monoclinic Cr5Te8 [C2/m]
functional: DFT-PBEsol
net moment: 1.10 μB per atom
expt.: CrTe1.6 (alloy, C2/m): saturation moment per atom = 0.9231 μB (saturation magnetization)

Co7In [Fm-3m]
functional: DFT-r2SCAN
net moment: 1.49 μB per atom